First-principles data

crystal & space group & system & theory & result & lab value \\
\hline
6H-SiC & P63mc & at 5 GPa & DFT (r2SCAN) & calculated minimum vertical band gap 3.560 eV & SiC (3C, F-43m) at ambient pressure: smallest direct gap 6.0 eV (298 K) \\
burnt lime & P6₃/mmc & +0.75% biaxial strain parallel to (0001) & WC & calculated minimum vertical band gap 3.364 eV & unstrained CaO (Fm-3m): smallest direct gap 7.08 eV (assigned to Γ though others put the least direct gap at X, at an unstated temperature) \\
hafnium germanate & I4₁/amd & same cell size and shape as HfSiO₄ & B1WC & calculated minimum vertical band gap 6.682 eV & - \\
MgCdZn₃Se₅ & R3m & same cell size and shape as MgCdZn₃S₅ & DD-RSH-CAM & calculated minimum vertical band gap 3.131 eV & - \\
Ag₂ZnSiSSe₃ & Cm & - & DFT-LDA & calculated minimum vertical band gap 0.459 eV & - \\
Cs₂AcLaS₃O & Pm & - & DFT (r2SCAN) & calculated minimum vertical band gap 2.885 eV & - \\
Mg₃HgS₄ & P-43m & - & MS0 & calculated minimum vertical band gap 2.473 eV & - \\
Na₂AgCl₃ & Immm & -1% biaxial strain parallel to (001) & r2SCAN+rVV10 & calculated minimum vertical band gap 3.651 eV & - \\
Cd₂PbO₄ & C2/m & - & hybrid DFT (HSE06) & calculated minimum vertical band gap 1.318 eV & - \\
Li3P & Pm-3n & - & hybrid DFT (HSE06) & calculated minimum vertical band gap 1.760 eV & - \\
AgCd₂AlSe₄ & I-4 & at p = 2 GPa & hybrid DFT (HSE06) & calculated minimum vertical band gap 1.823 eV & - \\
CsPbBiCl₆ & P312 & - & HISS & calculated minimum vertical band gap 4.839 eV & - \\
Li₉NS₃ & Pm-3m & - & DSH & calculated minimum vertical band gap 4.319 eV & - \\
barium triselenide & P-42₁m & - & HISS & calculated minimum vertical band gap 2.410 eV & smallest direct gap 1.7 eV (powder, optical absorption edge) \\
Sc₂GaAlN₄ & P2/m & uniaxial strain ∥ [100]: -1% & TM & calculated minimum vertical band gap 1.087 eV & - \\
CdZn₄Se₃Te₂ & R3m & - & HISS & calculated minimum vertical band gap 1.247 eV; reciprocal of the direction-averaged inverse hole effective mass 0.342 m_0 & - \\